Computed values

crystal	space group	system	method	remark	result	experiment
MgNi2B2O6	Pnnm	-	PBE+U	-	a-axis lattice constant 4.536 Å; unit cell dimension b 5.429 Å; c-axis lattice parameter 8.387 Å	-
CrNb3Ti2N6	No. 156	[11-20] axis strained by +2%, remaining dimensions unchanged	WC	-	near-Fermi-level density of states (DOS, window half-width ≈ 0.4 eV) 0.429 states/eV per atom; spin polarisation near the Fermi level -1.64 %; highest spin magnetic moment among all atomic sites 2.232 Bohr magnetons	-
CoNiB	Fmmm	-	revTPSS	-	net magnetic moment μ 0.2 μB per atom	-
CoRhRuTa	No. 47	-	PET-OMat-S (machine-learned potential)	without LO-TO splitting	highest Γ-point phonon frequency 221 1/cm	-
spinel Ti2LiO4	-	-	DFT-PBE	-	computed bandgap 0.0 eV	-
WMoCo6	P-6m2	at 5 GPa	DFT-r2SCAN	-	computed bandgap 0.0 eV	-
Sn2SSe	Pmn21	at 2 GPa	r²SCAN+rVV10	-	computed lowest direct bandgap 1.136 eV	-
HfSSe	-	sheet	DFT-PBE	doubtful: it includes the strain energy of another functional's geometry	formation energy per atom -1.4 eV/atom	-
Zr2ScKO6	No. 123	-	DFT-HSE06	-	computed bandgap 3.0 eV	-
Al2B4N5P	No. 156	-	rVV10	-	near-Fermi-level density of states (DOS, window half-width ≈ 0.4 eV) 0.194 states/eV per atom	-
YGaSb2	C2221	-	PET-OMat-S (machine-learned potential)	-	G_Hill 30.83 GPa; VRH Young's modulus 78.28 GPa; Hill-averaged Poisson ratio 0.270; longitudinal sound velocity v_l (polycrystalline) 3.891 km s⁻¹; shear sound speed (polycrystalline) 2.186 km s⁻¹; Θ_D (elastic) 244.8 K	-
SnFeCu2S4	No. 42	[100] axis strained uniaxially by +1.5%	MACE-MPA-0 (machine-learned potential)	-	volume 20 Å3/atom	unstrained SnFeCu2S4 (P-42m): volume = 19.84 Å³/atom (diffraction)
NbWReS6	-	sheet, -1% uniaxial strain in its plane, at right angles to a shortest lattice vector	DFT-PBE	-	in-plane strain perpendicular to the loading direction 0.261 %	-
ZrHfCs4I12	No. 166	(10-10) plane strained biaxially by +2%	PET-OMat-S (machine-learned potential)	-	volume 50 Å3/atom	-
Sr2HgB2O6	R-3m	on the lattice of Ba2HgB2O6	DFT-r2SCAN	doubtful	directionally averaged hole effective mass (harmonic mean) 1.501 m0	-
In2Ag3Au	No. 187	-	DFT (LDA)	-	computed bandgap 0.0 eV	-
TiSnSi2O8	No. 119	-	rigid-ion Morse (force field)	-	elastic tensor component C44 88.60 GPa; Hill-averaged Poisson ratio 0.327; longitudinal sound velocity v_l (polycrystalline) 8.447 km s⁻¹; shear sound speed (polycrystalline) 4.287 km s⁻¹; Θ_D (elastic) 654.2 K	-
SiGe	No. 166	(0001) plane strained biaxially by +1%	PBE0@PBE	-	computed lowest direct bandgap 1.747 eV	-
CSi5	No. 156	-	DFT-PBEsol	-	volume 17 Å3/atom	-
MoTa3Te8	No. 187	-	optB88-vdW	-	formation energy per atom -0.3 eV/atom	-
Ti3ZrO8	No. 10	-	DFT (LDA)	-	lowest zone-center optical phonon frequency (negative if imaginary) -39.74 1/cm; ⟨ε_∞⟩ 7.251; static refractive index n(0) averaged over directions 2.693	-
NbVCSi	No. 160	-	DFT-PBEsol	-	formation energy per atom -0.5 eV/atom	-
Zr3Ta3Sb2	No. 25	-	PET-OMat-S (machine-learned potential)	-	G_Hill 36.82 GPa; VRH Young's modulus 100.7 GPa	-
GeF2	No. 19	-	PET-MAD-S 1.6 (machine-learned potential)	doubtful: it includes the strain energy of another functional's geometry	formation energy per atom -2.2 eV/atom	formation enthalpy = -157.35 kcal/mol (298 K)